[HSE06 hybrid DFT] ScLaO3 (space group P21/m, No. 11): theoretical minimum vertical band gap = 5.415 eV; vs experiment: ScLaO3 (Pnma): band gap 6.0 eV (onset of optical conductivity)